First-principles data

compound, space group, case, method, remark, calculated energy gap [eV], measured
rhombohedral Mg2CdZn2Se5, R3m, biaxially strained by +1% in the (0001) plane, HSE06 hybrid DFT, -, 2.2, -
rock-salt zinc oxide, Fm-3m, "+1.5% (110) biaxial strain, out-of-plane dimension fixed", HSE06 hybrid DFT, -, 2.3, "unstrained ZnO (hexagonal, P63mc): band gap 3.3 eV"
monoclinic AgPt2Si, C2/m, -, r2SCAN meta-GGA, -, 0.0, -
monoclinic PbCdSn2Se4, P2/m, "+1.6% (001) biaxial strain, out-of-plane dimension fixed", HSE06 hybrid DFT, -, 0.0, -
tetragonal Ir3CuAl4, P4/mmm, in the unit cell of Co3CuAl4, HSE06 hybrid DFT, -, 0.0, -
tetragonal ordered Cd0.5Hg0.5S, P-4m2, (1+1) SL, HISS, -, 1.6, -
In5Al3Sb8, Cm, -, BEEF-vdW, -, 0.0, -
tetragonal Ca4ZnSe5, I-4m2, -, r2SCAN0, -, 3.9, -
Ga2S2Se, Cc, -1% biaxial strain in the (001) plane, r2SCAN meta-GGA, -, 2.2, -
Ba2AgAuSb2, Pc, -0.5% uniaxial strain along [100], r2SCAN meta-GGA, doubtful: the gap is so narrow that the bands may be crossed or inverted, 0.0, -
rhombohedral Nb3MoS8, R3m, -, rev-vdW-DF2, -, 0.0, -
trigonal RbSrTlCl6, P312, in the unit cell of CsSrTlCl6, mTASK, -, 3.7, -
trigonal Ge3S4Se2, P3m1, -, rSCAN, -, 0.2, -
rhombohedral GeTiO3, R-3, -, GLLB-SC, -, 2.1, -
Ga2AlP2As, P3m1, +1.2% biaxial strain in the (0001) plane, PBEsol+D3(BJ), -, 1.3, -
hexagonal Zr3V3SiAs2, P-62m, in the unit cell of Zr3Ti3SiAs2, PBEsol+DMFT, -, 0.0, -
rhombohedral ScAu2Ga4, R-3m, -, HSE06 hybrid DFT, -, 0.0, -
ZrGa2In, P4/mmm, -, HSE06 hybrid DFT, -, 0.0, -
cubic Ca6SiGeO2, Fm-3m, -, HSE06 hybrid DFT, -, 0.5, "Ca6SiGeO2 (alloy, Pnma): band gap 0.84 eV (diffuse reflectance)"
monoclinic K2GeBr4, C2/m, biaxially strained by -1% in the (001) plane, B3PW91, -, 3.6, -
monoclinic LaSc2F3At6, Cm, -, HSE06+D3(BJ), -, 2.2, -
trigonal ordered Mg0.5Zn0.5S, P3m1, +3% axial strain in the [1-100] direction, vdW-DF-cx, -, 2.4, -
monoclinic MgZn3Hg2O6, Pm, -, HSE06 hybrid DFT, -, 2.3, -
rhombohedral In3PO7, R3m, -, AM05, -, 2.1, -